| crystal | symmetry | system | theory | cell volume per atom [Å³ per atom] | experiment |
|---|---|---|---|---|---|
| FeIr3 | Cmcm | - | DFT (PBEsol) | 13.4 | - |
| Sn3NbN | Pm-3m | - | r2SCAN meta-GGA | 19.3 | - |
| Ce2MnCuSi4 | Amm2 | - | PET-OMat-S (machine-learned potential) | 17.6 | - |
| Pb5SO8 | P21/c | +2% biaxial strain in the (001) plane | PET-OMAD-S (machine-learned potential) | 18.1 | unstrained Pb5SO8 (P21/c): volume = 17.52 Å³/atom (diffraction) |
| GaAlBAs3 | Cm | - | SevenNet-0 (machine-learned potential) | 19.9 | - |
| GaB5N3As3 | Cm | - | r2SCAN meta-GGA | 12.3 | - |
| TiNiPt2AlGa | Amm2 | - | MACE-MPA-0 (machine-learned potential) | 14.4 | - |
| Ti2Te3 | R-3 | +3% biaxial strain in the (10-10) plane | HSE06 hybrid DFT | 25.7 | - |
| TlGaSTe | P3m1 | +2% biaxial strain in the (0001) plane | vdW-DF-C09 | 29.5 | - |
| MnNi2Al | P4/mmm | - | r2SCAN meta-GGA | 12.0 | - |
| FeSn2 | Fddd | no spin | HSE06 hybrid DFT | 17.8 | FeSn2 (I4/mcm): volume = 18.97 Å³/atom (diffraction) |
| La2CoNiCu2Si4 | P4mm | +3% biaxial strain in the (110) plane | DFT-LDA | 16.2 | - |
| LaSc3O6 | Imm2 | - | DFT (PBEsol) | 12.3 | - |
| Mg8SeTe7 | Pmm2 | +3% uniaxial strain along [010] | SCAN | 32.8 | - |
| Cu3AgAl3 | P1 | P1 order with 42% unlike pairs | PET-OMAD-S (machine-learned potential) | 13.7 | - |
| Ti9Zn3CN2 | P-3m1 | - | r2SCAN meta-GGA | 13.9 | - |
| In3Ga4P3Sb4 | R3m | - | SevenNet-0+D3(BJ) (machine-learned potential) | 27.2 | - |
| Sc4Co2Sn5 | C2/m | - | DFT (PBEsol) | 20.3 | - |
| SnGeSe2 | C2/m | - | SCAN+rVV10 | 24.3 | - |
| SrO | P63/mmc | -1% biaxial strain in the (11-20) plane | PET-OMat-S+D3(BJ) (machine-learned potential) | 16.7 | unstrained SrO (Fm-3m): volume = 17.01 Å³/atom (diffraction) |
| RbKCu4Cl4I2 | Pm | +3% biaxial strain in the (100) plane | r2SCAN meta-GGA | 26.9 | - |
| AgCu | P4/mmm | +1% uniaxial strain along [100] | BEEF-vdW | 15.5 | - |
| Mo3Sn2S3Se7 | P3m1 | - | rev-vdW-DF2 | 21.7 | - |
| Co2TaAl | P4/mmm | - | mBEEF | 12.3 | - |